First-principles data

r²SCAN gives a palladium atom occupying a silicon lattice site (site 3 of 3) in 6H-carborundum (1-in-24 replacement) a calculated largest gap near E_F of 0.454 eV and a calculated energy gap between occupied and unoccupied states of 0.098 eV. When undoped SiC (6H, P63mc) is measured, the band gap is 2.86 eV (300 K).

GGA-PBEsol gives a neutral O vacancy (site 7 of 8) in CsH5P2O8 (P-1) (32-atom cell) a calculated largest gap near E_F of 5.507 eV and a calculated energy gap between occupied and unoccupied states of 5.507 eV.

DFT-LDA gives a neutral oxygen interstitial defect in InAl5As6 (P1, No. 1) (36-atom host supercell) a calculated largest gap near E_F of 1.372 eV and a calculated energy gap between occupied and unoccupied states of 1.372 eV.

DD-PBE0 gives a neutral hafnium vacancy in HfSn2S6 (P-3m1, No. 164) (36-atom host supercell) (remark: doubtful: the moment doesn't fit the electron count, so bands are partly filled on this k-mesh) a calculated largest gap near E_F of 0.882 eV, a calculated energy gap between occupied and unoccupied states of 0.000 eV, a net magnetic moment of the simulation cell (spin only) of 1.5 Bohr magnetons and a max. atomic spin moment m_s of 0.148 Bohr magnetons.

HSE gives Y2Sc5InN8 (C2/m) a calculated largest gap near E_F of 1.368 eV and a calculated energy gap between occupied and unoccupied states of 1.368 eV.

r²SCAN predicts that a neutral zinc vacancy (site 5 of 6) in CdZn6Te7 (R3m, No. 160) (42-atom host supercell) (remark: doubtful) has a calculated largest gap near E_F of 1.323 eV.

HSEsol gives a phosphorus atom occupying a selenium lattice site in a sheet of HfPtS3Se (x_P = 16.7%) a calculated largest gap near E_F of 1.380 eV, a calculated energy gap between occupied and unoccupied states of 1.380 eV, a net magnetic moment of the simulation cell (spin only) of 1 Bohr magnetons and a max. atomic spin moment m_s of 0.329 Bohr magnetons.

r²SCAN gives a nitrogen atom occupying an oxygen lattice site in BeCdO2 (I-42d, No. 122) (x_N = 12.5%) a calculated largest gap near E_F of 0.799 eV and a calculated energy gap between occupied and unoccupied states of 0.799 eV.

rev-vdW-DF2 gives a neutral Sc-on-Al antisite (site 3 of 4) in ScAl2N3 (P3m1) (48-atom cell) a calculated largest gap near E_F of 2.928 eV and a calculated energy gap between occupied and unoccupied states of 2.928 eV.

HSE06+D3 gives a copper atom occupying a silver lattice site in AgNCO (Cmcm, No. 63) (x_Cu = 12.5%) a calculated largest gap near E_F of 3.472 eV and a calculated energy gap between occupied and unoccupied states of 3.472 eV. Experimentally, undoped AgNCO (Cmcm) has an optical gap of 4.0 eV (optical).

HSE gives a neutral aluminum vacancy (next to 1 N) in In3Al2NP4 (Cm, No. 8) (30-atom host supercell) a calculated largest gap near E_F of 0.972 eV and a calculated energy gap between occupied and unoccupied states of 0.000 eV.

evGW@r2SCAN gives CaMgAsO4F (C2/c, No. 15) a calculated largest gap near E_F of 8.497 eV and a calculated energy gap between occupied and unoccupied states of 8.497 eV.

HSE predicts that a selenium atom occupying an arsenic lattice site in AgIn3As2S2 (P-4m2, No. 115) (1-in-8 replacement) has a calculated largest gap near E_F of 0.453 eV and a calculated energy gap between occupied and unoccupied states of 0.000 eV.

HISS gives Sb substituting for Te in K2Li2SeTe (P4mm) (1 in 4) a calculated largest gap near E_F of 2.115 eV, a calculated energy gap between occupied and unoccupied states of 0.000 eV, a net magnetic moment of the simulation cell (spin only) of 1 Bohr magnetons and a max. atomic spin moment m_s of 0.433 Bohr magnetons.

HSEsol predicts that CsH6AsC2Se2 (C2/c, No. 15) has a calculated largest gap near E_F of 3.401 eV and a calculated energy gap between occupied and unoccupied states of 3.401 eV.

HSE predicts that Ge2Si (P21) has a calculated largest gap near E_F of 1.248 eV and a calculated energy gap between occupied and unoccupied states of 1.248 eV.

HSE predicts that an aluminum atom occupying a zinc lattice site in Sr2ZnNSb (P21/m, No. 11) (1-in-8 replacement) (remark: doubtful: a hybrid seldom loses a moment, so this one has probably kept a false state from its start) has a calculated largest gap near E_F of 0.870 eV, a calculated energy gap between occupied and unoccupied states of 0.000 eV, a net magnetic moment of the simulation cell (spin only) of 0.000 Bohr magnetons and a max. atomic spin moment m_s of 0.000 Bohr magnetons.

DD-PBE0 predicts that a ruthenium atom occupying a magnesium lattice site in MgC2 (magnesium dicarbide) (P42/mnm, No. 136) (1-in-16 replacement) has a calculated largest gap near E_F of 3.686 eV and a calculated energy gap between occupied and unoccupied states of 3.686 eV.

evGW0@r2SCAN predicts that an arsenic atom occupying a tellurium lattice site in KAuTe2 (P4/mbm, No. 127) (1-in-16 replacement) has a calculated largest gap near E_F of 1.112 eV and a calculated energy gap between occupied and unoccupied states of 1.112 eV.

DFT-LDA predicts that SbBrCl3 (P1, No. 1) has a calculated largest gap near E_F of 1.860 eV and a calculated energy gap between occupied and unoccupied states of 1.245 eV.

GGA-PBEsol predicts that an antimony atom occupying a phosphorus lattice site (site 3 of 5) in GaAl5P5As (Pm, No. 6) (1-in-10 replacement) has a calculated largest gap near E_F of 0.915 eV and a calculated energy gap between occupied and unoccupied states of 0.915 eV.

RS-DDH gives Ti substituting for Bi (site 2 of 3) in Bi2S3 (P-1) (1 in 12) (remark: doubtful) a calculated largest gap near E_F of 0.814 eV. Experiment gives undoped Bi2S3 (Pnma) a band gap of 1.3 eV (298 K).

r²SCAN gives Sc7AlN8 (Pmmm, No. 47) a calculated largest gap near E_F of 0.455 eV and a calculated energy gap between occupied and unoccupied states of 0.455 eV.

DFT-LDA gives P substituting for O (site 7 of 9) in La2W2O9 (P-1) (1 in 18) (remark: doubtful) a calculated largest gap near E_F of 1.043 eV.

HSE predicts that a zinc atom occupying a lithium lattice site (3-fold site) in Li2TiTeO6 (R3, No. 146) (1-in-8 replacement) has a calculated largest gap near E_F of 3.770 eV and a calculated energy gap between occupied and unoccupied states of 0.000 eV. As measured, undoped Li2TiTeO6 (Pnn2) has a band gap of 3.67 eV.

HISS gives an iridium atom occupying a niobium lattice site in Ba2LaNbO6 (C2/m, No. 12) (1-in-4 replacement) a calculated largest gap near E_F of 2.603 eV, a calculated energy gap between occupied and unoccupied states of 2.603 eV and a net magnetic moment of the simulation cell (spin only) of 2 Bohr magnetons.

r²SCAN gives a fluorine atom occupying an oxygen lattice site (3-fold site) in Hf3TiO8 (P-43m, No. 215) (1-in-16 replacement) a calculated largest gap near E_F of 3.908 eV and a calculated energy gap between occupied and unoccupied states of 0.000 eV.

r2SCAN50 gives Al4GaP3As2 (Cm) a calculated largest gap near E_F of 4.088 eV and a calculated energy gap between occupied and unoccupied states of 4.088 eV.

M06-SX predicts that a neutral Ca vacancy in CaOBr (C2/m) (24-atom cell) has a calculated largest gap near E_F of 3.521 eV, a calculated energy gap between occupied and unoccupied states of 0.337 eV, a net magnetic moment of the simulation cell (spin only) of 2 Bohr magnetons and a max. atomic spin moment m_s of 0.362 Bohr magnetons.

r2SCANh gives Cs2GeF6 (Fm-3m) a calculated largest gap near E_F of 8.363 eV and a calculated energy gap between occupied and unoccupied states of 8.363 eV.

ωB97X predicts that RbKNaSb (F-43m, No. 216) has a calculated largest gap near E_F of 5.510 eV and a calculated energy gap between occupied and unoccupied states of 5.510 eV.

HSE predicts that ScGa2AlN4 (Pm) has a calculated largest gap near E_F of 4.048 eV and a calculated energy gap between occupied and unoccupied states of 4.048 eV.